Calculations on paraelectric LiNbO₃ with DFT-PBEsol (remark: without LO-TO splitting) yield a highest zone-center phonon frequency of 872 cm-1. As measured, LiNbO3 (R-3) has a highest zone-centre phonon of 738 cm⁻¹ (powder, Raman scattering). With PET-OMat-S (machine-learned potential), we obtain for cubic Hg₂Pb in Fd3̄m a formation energy of 0.07 eV/atom. Calculations on hexagonal TmCr₂B in P6₂22 with DFT-PBE yield a formation energy of 0.08 eV/atom. With SevenNet-0 (machine-learned potential), we obtain for MgSiN2 in P-6m2 a formation energy of -0.51 eV/atom. Calculations on orthorhombic MnCoPdNi in Pmm2 ((010) plane strained biaxially by +2%, remaining dimensions unchanged) with WC yield a density of states within about 0.2 eV of the Fermi level of 0.803 states/eV per atom, a mean Fermi velocity of 2.780 10⁵ m/s, a spin polarisation near the Fermi level of -50.04 % and a largest spin moment on one atom of 3.341 μB. Calculations on trigonal Zn₂SSe in P3m1 (under biaxial strain of +1.5% in the (0001) plane) with DFT-PBE (remark: without LO-TO splitting) yield a highest zone-center phonon frequency of 281 cm-1. With PBE+U, we obtain for rhombohedral Ba₃RhCrO₆ in R3̄c a lattice constant a of 10.13 Å and a lattice constant c of 11.36 Å. Calculations on trigonal Sn₃S₅Se in P3m1 (at 1 GPa) with PBE+D3(BJ) yield a lattice constant a of 3.683 Å, a lattice constant c of 17.09 Å, a density of 4.925 g/cm³, a mean distance to the nearest neighbour of 2.595 Å, a shortest distance from Sn to its first shell of neighbours of 2.582 Å and a longest distance from Sn to its first shell of neighbours of 2.680 Å.